[r²SCAN+U] Na2CoGeO4 in Pmn2_1, orthorhombic (remark: without LO-TO splitting): top zone-centre optical mode = 768 cm-1
[r²SCAN+rVV10] MnZrSe3 in P2_1/m, monoclinic (remark: without LO-TO splitting): top zone-centre optical mode = 260 cm-1
[r2SCAN] CrV3Se6 in P-1, triclinic (remark: without LO-TO splitting): top zone-centre optical mode = 277 cm-1
[r²SCAN+rVV10] CaHPO3·H2O in P2_1/c, monoclinic (remark: without LO-TO splitting): top zone-centre optical mode = 3447 cm-1
[PBEsol+U] RhF4 in Fdd2, orthorhombic (remark: without LO-TO splitting): top zone-centre optical mode = 680 cm-1
[r2SCAN] LaSn in Cmcm (remark: without LO-TO splitting): top zone-centre optical mode = 142 cm-1
[r²SCAN+rVV10] AuAlTe in C2/m, monoclinic (remark: without LO-TO splitting): top zone-centre optical mode = 342 cm-1
[r2SCAN] ThAgPO in P4/nmm (remark: without LO-TO splitting): top zone-centre optical mode = 447 cm-1
[r²SCAN+U] CrTiGeO6 in P4_2nm, tetragonal (remark: has imaginary modes; without LO-TO splitting): top zone-centre optical mode = 820 cm-1
[r2SCAN] CaTcO3 in Pnma (remark: without LO-TO splitting): top zone-centre optical mode = 749 cm-1
[r²SCAN+rVV10] fibrous red P in P-1, triclinic (remark: without LO-TO splitting): top zone-centre optical mode = 476 cm-1; vs experiment: P (orthorhombic A17 black phosphorus, Cmce): highest zone-centre phonon = 467 cm⁻¹ (Raman)
[r2SCAN] La5Ge3 in P6_3/mcm, hexagonal (remark: has imaginary modes; without LO-TO splitting): top zone-centre optical mode = 153 cm-1
[r²SCAN+U] NiTaO4 in P2/c, monoclinic (remark: without LO-TO splitting): top zone-centre optical mode = 785 cm-1
[r²SCAN+rVV10] TlBr2F in C2/m (remark: has imaginary modes; without LO-TO splitting): top zone-centre optical mode = 359 cm-1
[r2SCAN] KLiN2H4S2O6 in P2_1, monoclinic (remark: without LO-TO splitting): top zone-centre optical mode = 3491 cm-1
[r2SCAN] Zr9V4S in Cmcm, orthorhombic (remark: without LO-TO splitting): top zone-centre optical mode = 312 cm-1
[r²SCAN+rVV10] C2H2O4Pb in P2_12_12_1, orthorhombic (remark: without LO-TO splitting): top zone-centre optical mode = 3033 cm-1
[r2SCAN] KCo2Se2 in I4/mmm (remark: without LO-TO splitting): top zone-centre optical mode = 241 cm-1
[r2SCAN] Rb4Nb2Si8O23 in P-1, triclinic (remark: without LO-TO splitting): top zone-centre optical mode = 1165 cm-1
[r2SCAN] Ti3SnO8 in Immm, orthorhombic (remark: has imaginary modes; without LO-TO splitting): top zone-centre optical mode = 795 cm-1
[r²SCAN+rVV10] SrSn3Te4 in P4/mmm, tetragonal (remark: has imaginary modes; without LO-TO splitting): top zone-centre optical mode = 157 cm-1
[r2SCAN] Ca2P2Se6 in P2_1/c, monoclinic (remark: without LO-TO splitting): top zone-centre optical mode = 485 cm-1
[r2SCAN] Ca2N2F in C2/c (remark: without LO-TO splitting): top zone-centre optical mode = 1248 cm-1
[r²SCAN+rVV10] BiScSe3 in P21/m (remark: without LO-TO splitting): top zone-centre optical mode = 276 cm-1